La4Ag8MgIn3 (space group Pm-3m) | GGA-PBE | bulk modulus: 62 GPa
Bi2O2S (space group I4/mmm), neutral Bi vacancy, 25-atom cell, from the pure elements | MACE-MPA-0+D3(BJ) (machine-learned potential) | energy of formation: 5.03 eV
(100)-oriented TiCdCu2S4 surface (space group I-42m, #121), slab thickness = 10.9 Å | GGA-PBEsol | electron affinity: 5.55 eV
HfTaSe2Te2 (space group Pm), sheet, 1 layer | GGA-PBE (remark: doubtful) | workfunction: 4.26 eV
Bi4Se3Te3 (space group Pm), neutral Bi vacancy (site 6 of 8), 40-atom cell | MS2 | calculated largest spacing between adjacent energy levels near the Fermi level: 0.345 eV | calculated energy gap between occupied and unoccupied states: 0.000 eV
alpha-quartz SiO2 (space group P3_121, #152) | r²SCAN (remark: doubtful: it includes the strain energy of another functional's geometry) | heat of formation: -3.06 eV/atom [expt.: formation enthalpy -910.94 kJ/mol (alpha quartz)]
La8Te (space group P-62m) | GGA-PBEsol | lattice constant a: 9.582 Å | c: 3.828 Å
ZnMgSe2 (space group R-3m, #166), Br substituting for Se, 1/26 substitution | PET-OMat-S+D3(BJ) (machine-learned potential) | ΔE_sub: -0.71 eV
IrTeSe (space group Cm, #8) | r²SCAN | average nearest-neighbor distance around Te (CN = 3): 2.619 Å | average nearest-neighbor distance around Se (CN = 3): 2.555 Å
PtRu2 (space group R32, #155), neutral Ru-on-Pt antisite, Pt-rich environment, 24 atoms per supercell | MACE-MPA-0 (machine-learned potential) | energy of formation: -0.44 eV
(100)-oriented PdSeS surface (space group Pca2_1, #29), slab thickness = 5.8 Å | HSE | ionisation energy: 6.02 eV
LiNaSe (space group F-43m, #216) | GW (G0W0@PBE) | calculated VBM–CBM gap: 4.04 eV
SrZnAlSi2 (space group P3m1), (11-20) surface, 8.3 Å film | r²SCAN | workfunction: 4.06 eV
H2InCrO4 (space group Pm), neutral H interstitial, 32-atom cell, from the pure elements | LAK (remark: doubtful: it includes the strain energy of another functional's geometry) | energy of formation: 1.83 eV
PtBaSb (space group P-6m2, #187), neutral native Sb interstitial, cell size N_atoms = 24 | r²SCAN | maximum host-atom displacement Δr_max: 2.646 Å
SrTe, (001)-oriented film, roughly 13 angstroms thick | HSE06@PBE | calculated VBM–CBM gap: 2.68 eV
W3TaS8 (space group Cm, #8), freestanding sheet, layer number N = 1 | LDA | workfunction: 5.90 eV
SnGeS4, freestanding sheet | PBE+D3(BJ) | orientationally averaged effective hole mass (harmonic average): 0.455 m₀
(010)-oriented ZnCaF4 surface (space group Cmmm, #65), slab thickness = 14.1 Å | vdW-DF-cx | electron affinity: 3.33 eV
rock-salt ZrN (space group Fm-3m), (001) surface, 15.9 Å film | PET-OMAD-S (machine-learned potential) | surface formation energy: 1.43 J m⁻²
ThSiO4, (110) film, about 13 Å thick | HSE | calculated direct band gap: 5.924 eV
BiPd4Ba2As3 (space group I4mm, #107) | r²SCAN | heat of formation: -0.77 eV/atom
BiCaS2F (space group P4/nmm, #129), freestanding sheet, 2-layer | PET-OMAD-S+D3(BJ) (machine-learned potential) | energy of cleavage: 0.89 J m⁻²
PtIrO4 (space group Cmmm, #65) | PBE+rVV10L | calculated VBM–CBM gap: 0.00 eV
CsRbSnI2Br4 (space group I-4m2) | GGA-PBEsol | heat of formation: -1.30 eV/atom
FeMnS2O8 (space group C2/m, #12) | GGA-PBE | heat of formation: -1.34 eV/atom
Janus SnSSe, freestanding sheet, 2-layer | LDA | calculated VBM–CBM gap: 0.74 eV [expt.: SnSSe (alloy, P-3m1): band gap 1.59 eV (nanostructure, diffuse reflectance)]
TaWS4 (space group Cm) | MACE-MPA-0 (machine-learned potential) (remark: doubtful: it includes the strain energy of another functional's geometry) | heat of formation: -0.90 eV/atom
SnO2 (space group P3221), (0001) surface, 12.5 Å film | HSE06@PBE | calculated direct band gap: 3.226 eV [expt.: SnO2 (P42/mnm): band gap 3.6 eV (n-type)]
(10-10)-oriented RhAgO2 surface (space group P6_3/mmc, #194), slab thickness = 7.9 Å | PW91 | electron affinity: 4.49 eV
Sb3GaSe2Te4 (space group Cm, #8), freestanding sheet, layer number N = 1 | PBE+D3(BJ) | heat of formation: -0.11 eV/atom
cubic SrTiO3 (space group Pm-3m), neutral O vacancy, 40-atom cell | GGA-PBE | average nearest-neighbor outward relaxation at the defect site: 0.074 Å | maximum host-atom displacement Δr_max: 0.097 Å